Calculated properties

formula & symmetry & case & theory & remark & result & measured \\
\hline
As4 Ga2 In3 Sb1 & Cm & - & HSE06 hybrid DFT & - & computed largest energy gap near the Fermi level 0.503 eV; computed HOMO-LUMO gap 0.503 eV & - \\
wurtzite MgTe & P63mc & beryllium-for-magnesium substitution (Be_Mg), 6.25% Be & HSE06 hybrid DFT & - & computed largest energy gap near the Fermi level 3.300 eV; computed HOMO-LUMO gap 3.300 eV & undoped MgTe (β, wurtzite, P63mc): band gap 3.49 eV (direct) \\
Br3 Ca3 P1 & Pm-3m & copper-for-calcium substitution (Cu_Ca), 8.33% Cu & DSH & doubtful & computed largest energy gap near the Fermi level 3.106 eV & - \\
ST12 Ge & - & tungsten at a substitutional site (W_Ge) (site 1 of 2), 1 in 48 & HSE06 hybrid DFT & - & computed largest energy gap near the Fermi level 0.781 eV; computed HOMO-LUMO gap 0.781 eV; M_tot per cell 2 μ_B; maximum site-projected spin moment 1.399 μ_B & - \\
As5 In6 Sb1 & C2 & - & TASK & - & computed largest energy gap near the Fermi level 0.403 eV; computed HOMO-LUMO gap 0.403 eV & - \\
As1 Au1 K2 S4 & P21/m & neutral sulfur-on-gold antisite defect (S_Au), 32-atom cell & HSE06 hybrid DFT & doubtful & computed largest energy gap near the Fermi level 1.373 eV & - \\
Bi4 Ge1 Te7 & P-3m1 & nickel-for-bismuth substitution (Ni_Bi) (site 2 of 2), 1 in 12 & HISS & doubtful: the moment doesn't fit the electron count, so bands are partly filled on this k-mesh & computed largest energy gap near the Fermi level 1.095 eV; computed HOMO-LUMO gap 0.000 eV; M_tot per cell 2.5 μ_B; maximum site-projected spin moment 1.451 μ_B & undoped Bi4 Ge1 Te7 (P-3m1): band gap 0.21 eV (electrical resistivity) \\
Ba2 Br1 F2 I1 & P4mm & neutral bromine-on-iodine antisite defect (Br_I), 24-atom cell & HSE06 hybrid DFT & - & computed largest energy gap near the Fermi level 5.551 eV; computed HOMO-LUMO gap 5.551 eV & - \\
ordered Zr0.75Ti0.25O2 & Fmm2 & - & HSE06 hybrid DFT & - & computed largest energy gap near the Fermi level 5.070 eV; computed HOMO-LUMO gap 5.070 eV & - \\
RbK2TlCl4 & P2/m & - & r2SCAN+rVV10 & - & computed largest energy gap near the Fermi level 4.513 eV; computed HOMO-LUMO gap 4.513 eV & - \\
In1 N8 Sc4 Y3 & Cm & - & mBEEF & - & computed largest energy gap near the Fermi level 1.025 eV; computed HOMO-LUMO gap 1.025 eV & - \\
Ruddlesden-Popper Ba2ZrO4 & - & titanium-for-barium substitution (Ti_Ba), 1 in 10 & HISS & - & computed largest energy gap near the Fermi level 4.753 eV; computed HOMO-LUMO gap 0.413 eV; M_tot per cell 2 μ_B; maximum site-projected spin moment 1.063 μ_B & - \\
Mg1 S1 Te3 Zn3 & Pm & selenium-for-tellurium substitution (Se_Te) (next to 2 Mg and 2 Zn), 1 in 12 & GW (G₀W₀@r2SCAN) & - & computed largest energy gap near the Fermi level 1.788 eV; computed HOMO-LUMO gap 1.788 eV & - \\
gamma-TeO2 & - & yttrium-for-tellurium substitution (Y_Te), 1 in 8 & HSE06 hybrid DFT & doubtful: a missing or small moment may come from starting with too little spin, or none & computed largest energy gap near the Fermi level 3.733 eV; computed HOMO-LUMO gap 0.000 eV & undoped TeO2 (α, P41212): optical gap 3.75 eV \\
BaCu2O2 & I41/amd & Na substituting for Ba, 1 in 6 & HSE06 hybrid DFT & doubtful: the run may have ended in a false, metastable or unconverged electronic or spin state & computed largest energy gap near the Fermi level 2.508 eV & - \\
GdNbO4 & C2/c & Ti substituting for Gd, 1 in 4 & DFT (PBEsol) & - & computed largest energy gap near the Fermi level 2.756 eV; computed HOMO-LUMO gap 0.000 eV & undoped GdNbO4 (monoclinic fergusonite, C2/c): band gap 4.93 eV (powder, UV-vis diffuse reflectance) \\
Ag1 F1 & P63/mmc & cadmium-for-silver substitution (Cd_Ag), 1 in 18 & HSE06 hybrid DFT & - & computed largest energy gap near the Fermi level 1.285 eV; computed HOMO-LUMO gap 0.000 eV & undoped Ag1 F1 (Fm-3m): band gap 2.8 eV \\
K9Ba9Sb8Te & R3m & close pair & DFT (PBEsol) & - & computed largest energy gap near the Fermi level 0.535 eV; computed HOMO-LUMO gap 0.000 eV & - \\
Cd1 In2 S2 Se2 & C2 & tellurium-for-sulfur substitution (Te_S), 1 in 10 & DFT (PBEsol) & - & computed largest energy gap near the Fermi level 1.020 eV; computed HOMO-LUMO gap 1.020 eV & undoped Cd1 In2 S2 Se2 (phase not stated): band gap 1.95 eV (298 K) \\
trirutile ZnTa2O6 & - & molybdenum-for-zinc substitution (Mo_Zn), 1 in 4 & DFT (PBEsol) & - & computed largest energy gap near the Fermi level 1.656 eV; computed HOMO-LUMO gap 0.141 eV & undoped ZnTa2O6 (Pbcn): band gap 4.36 eV \\
Cs4HCl2Br & P2/m & Ba substituting for Cs (next to 2 Br, 3 Cl and 1 H), 1 in 16 & HSE06 hybrid DFT & - & computed largest energy gap near the Fermi level 3.878 eV; computed HOMO-LUMO gap 0.000 eV & - \\
Ga2 Mn1 S3 Te1 & P1 & - & HSE06 hybrid DFT & - & computed largest energy gap near the Fermi level 2.530 eV; computed HOMO-LUMO gap 2.530 eV; maximum site-projected spin moment 4.457 μ_B & - \\
ordered Si0.5Ge0.1Sn0.4 & I-4m2 & aluminum-for-silicon substitution (Al_Si) (site 3 of 3), 1 in 15 & TM & - & computed largest energy gap near the Fermi level 0.204 eV; computed HOMO-LUMO gap 0.000 eV & - \\
KTcO3 & P21/m & - & r2SCAN meta-GGA & - & computed largest energy gap near the Fermi level 1.215 eV; computed HOMO-LUMO gap 1.215 eV & - \\